DFT-LDA run on monoclinic In₃AlP₂Sb₂ (Pm) finished: calculated HOMO-LUMO energy gap ΔE_HL = 0.000 eV
TASK run on trigonal GeP (P-3m1), free-standing 2D crystal, 4-layer stack finished: WF = 4.31 eV
HSE06 hybrid DFT run on tetragonal ScSi₂NbO₈ (I-4), neutral Nb-site vacancy, supercell of 48 atoms finished: calculated HOMO-LUMO energy gap ΔE_HL = 0.000 eV, cell spin magnetic moment = 5 μ_B, largest local spin magnetic moment μ_spin = 0.841 μ_B
HISS run on trigonal CoAs₂O₆(10-11) surface (P-31m), film 12.1 angstroms in thickness (remark: not the ground state) finished: ionization potential = 9.39 eV
MS0 run on Fe2Ir9Rh (P4/mmm), neutral Rh vacancy, 48-atom cell, from the pure elements (remark: doubtful: it includes the strain energy of another functional's geometry) finished: ΔE_f = 2.28 eV
DFT-LDA run on orthorhombic Sr₃MgIn(010) surface (Cmcm), film 11.0 angstroms in thickness (remark: doubtful: it includes the strain energy of another functional's geometry) finished: specific surface energy = 0.36 J m-2
HSE06 hybrid DFT run on monoclinic InGa₂Al₂Sb₅(010) surface (Cm), film 4.4 angstroms in thickness finished: ionization potential = 5.33 eV
HSE06 hybrid DFT run on orthorhombic BaSnS₃ (Pnma) finished: calculated band gap = 1.73 eV
PBEsol+DMFT run on tetragonal MnFe₂CoNi₂ (P4/mmm) finished: long-time d-shell moment in the paramagnet (maximum over sites) = 2.131 μ_B, largest instantaneous d-shell moment m_inst = 2.766 μ_B
r2SCAN+rVV10 run on orthorhombic Ti₃Co₃RuAl (C222₁) finished: net magnetic moment μ = 0.25 μ_B/atom
r2SCAN meta-GGA run on LaCoO3 (Pnma), (001) surface, 5.4 Å film finished: ionization potential = 4.94 eV
HISS run on cubic TiSe₂(001) surface (Fd-3m), film 10.0 angstroms in thickness finished: calculated E_g^dir = 0.888 eV; vs experimental value: TiSe2 (P-3c1): band gap 0.11 eV (film, 2 layers, 10 K, ARPES)
PET-OMAD-S (machine-learned potential) run on orthorhombic TaVCuPtPd₁₂ (Immm) finished: polycrystalline transverse sound velocity = 2.459 km/s, elastic Debye temperature θ_D = 337.9 K
vdW-DF3-opt2 run on monoclinic Ti₃CuAl₂ (P2/m) finished: density of states within about 0.4 eV of the Fermi energy = 0.977 states/eV per atom
PET-OMat-S (machine-learned potential) run on tetragonal Ta₄Nb₄Co (I4/mmm) finished: elastic constant C44 = 33.41 GPa, frequency of the highest optical mode at Γ in the computed cell = 213.6 1/cm, ΔH_mix relative to Ta₈Co (I4/mmm) and Nb₈Co (I4/mmm) = 21.55 meV/atom, isotropic Poisson ratio (VRH) = 0.405, v_L (polycrystal) = 4.381 km/s, polycrystalline transverse sound velocity = 1.754 km/s
DFT-LDA run on hexagonal MgCdZnS₃ (P6₃mc) finished: hole effective mass (harmonic mean over directions) = 0.576 mₑ
r2SCAN+SOC run on orthorhombic Mg₄La₂PtAg(010) surface (Amm2), film 11.0 angstroms in thickness finished: WF = 3.22 eV
r2SCAN meta-GGA run on monoclinic Pb₂Cd₂SnSe₅ (C2/m), neutral Sn antisite on the Se site (next to 6 Pb), supercell of 30 atoms finished: avg. 1NN radial relaxation around the defect (+ outward, − inward) = 0.000 Å, maximum displacement of a host atom from its unrelaxed position = 0.097 Å
r2SCAN meta-GGA run on orthorhombic Mn₂Ni₅Ge (Pbam), neutral Ni-site vacancy (site 2 of 3), relative to the pure elements, supercell of 32 atoms finished: ΔE_f = 1.38 eV
HSE06 hybrid DFT run on orthorhombic Ti₃VC₃(001) surface (Cmcm), film 6.5 angstroms in thickness finished: WF = 3.97 eV
r2SCAN-L run on alpha-Ta2C (P-3m1), Pb substituting for Ta, 1 in 18 (remark: doubtful: it includes the strain energy of another functional's geometry) finished: ΔE_sub = 5.01 eV
PET-OMAD-S+D3(BJ) (machine-learned potential) run on monoclinic Cs₄Sn₂BrCl₃I₄ (C2/m) finished: bulk modulus = 18 GPa
optB88-vdW run on hexagonal Co₂Sn₃(0001) surface (P6₃/mmc), film 12.6 angstroms in thickness finished: WF = 4.17 eV
HSE06 hybrid DFT run on monoclinic K₂Li₂ThS₄(010) surface (C2/m), film 6.2 angstroms in thickness finished: EA = 1.33 eV